Calculated properties

- SnSi3 (space group R3m): DFT-PBE cell volume per atom 24.0 Å3/atom
- TiGeSi(001) surface (space group C2/c), 10.9 Å film: DFT-PBE electron work function 3.93 eV
- Ti2PbSrO6 (space group P4mm): DFT-HSE06 theoretical largest gap near EF 2.883 eV, theoretical energy separation between the highest filled and lowest empty states 2.883 eV; vs experimental value: Pb0.5Sr0.5TiO3 (alloy): optical gap 3.55 eV (film)
- CoFeB (space group Ima2), neutral Co on the Fe site, under +1.5% of biaxial strain in the (001) plane ({100} on the underlying tetragonal axes), 24-atom cell: DFT-PBEsol DOS near EF (about ±0.4 eV) 0.860 states/eV per atom, DOS spin polarization near EF -36.11 %, total magnetic moment per cell 22.74 μ_B, maximum local spin moment 1.959 μ_B
- strontium titanate (space group Amm2), neutral Ti monovacancy, 30-atom cell: DFT-PBE (remark: doubtful) total magnetic moment per cell 3.998 μ_B
- MnP-type platinum silicide(100) surface, 5.7 Å film: RPBE electron work function 4.92 eV; vs experimental value: PtSi (Pnma): work function 5.4 eV (approximate mid-value of reported values)
- Ga9In2AlN12 (space group P31m): GFN1-xTB (tight binding) Voigt–Reuss–Hill shear modulus 45.70 GPa, Young's modulus (Voigt–Reuss–Hill average) 118.1 GPa, ω_max(Γ) of the simulation cell 525.1 cm^-1, formation energy referenced to the P3m1 phases of InGa3N4 and AlGa3N4 -20.62 meV/atom, VRH Poisson's ratio 0.292, Vickers hardness predicted by an empirical model 6.900 GPa
- Zr3HfS12, two-dimensional structure: DFT-PBEsol ΔHf -1.30 eV/atom
- Zn2SSe(11-20) surface (space group R3m), 3.9 Å film: DFT-PBEsol ionization potential 5.94 eV
- nickel trialuminide(010) surface (space group P2_1/m), 7.2 Å film: DFT-PBEsol mean nearest-neighbour distance 2.446 angstrom, separation of the film's two opposite outermost atomic planes 5.865 angstrom, minimum interatomic distance 2.339 angstrom
- Al2In3P5(100) surface (space group I-4m2), 8.1 Å film: DFT-PBEsol specific surface energy 0.78 J/m²
- ReMoSe4 (space group Cm), two-dimensional structure, 1 layer: PBE+D3(BJ) electron work function 4.31 eV
- GeSi2N4 (space group Cc), neutral Ge monovacancy, 28-atom cell: DFT-PBE average outward relaxation of the first-neighbor shell around the defect 0.015 angstrom, largest displacement of a host atom 0.100 angstrom
- rock salt lithium iodide(110) surface, 10.5 Å film: RPBE (remark: doubtful: it includes the strain energy of another functional's geometry) specific surface energy 0.12 J/m²
- In3Te2S, two-dimensional structure: DFT-PBEsol (remark: doubtful) ionization potential 5.46 eV
- chromium(III) oxychloride, Sn substitutional on Cr in a sheet, 1 in 8: DFT-PBEsol lattice parameter a 3.250 angstrom, b-axis length 3.843 angstrom, thickness t measured between outermost atomic centres 5.284 angstrom, ⟨dNN⟩ (dopant site, 4-fold coordination) 2.268 angstrom, ΔA_atom/A_atom 3.076 %
- orthorhombic barium orthosilicate (space group Pnma): DFT-PBE theoretical largest gap near EF 4.923 eV, theoretical energy separation between the highest filled and lowest empty states 4.923 eV
- AlGaP2(11-20) surface (space group R3m), 5.8 Å film: PET-OMat-S (machine-learned potential) specific surface energy 0.86 J/m²
- GeSiCSn (space group R3m): DFT-PBE ΔHf 0.37 eV/atom
- GaAlIn2AsSb3 (space group Amm2): LAK ΔHf -0.30 eV/atom
- calcium carbide-II (space group C2/c): DFT-r2SCAN lattice parameter a 6.607 angstrom, b-axis length 4.172 angstrom, unit cell dimension c 7.342 angstrom, ρ_calc 2.196 g cm⁻³, mean nearest-neighbour distance 1.692 angstrom, ∠(a, c) of the conventional cell 106.7 degrees; vs experimental value: a = 6.6, b = 4.19, c = 7.31 Å (83 K, on the paper's own axes), density 2.17 g/cm³ (II, X-ray density)
- HgKAs(11-20) surface (space group P6_3/mmc), 4.5 Å film: DFT-PBEsol specific surface energy 0.39 J/m²
- TlBS3 (space group P2_1/c): HSEsol theoretical largest gap near EF 2.518 eV, theoretical energy separation between the highest filled and lowest empty states 2.518 eV
- Al2Sn(0001) surface (space group P6_222), 13.0 Å film: DFT-PBEsol DOS near EF (about ±0.2 eV) 0.471 states/eV per atom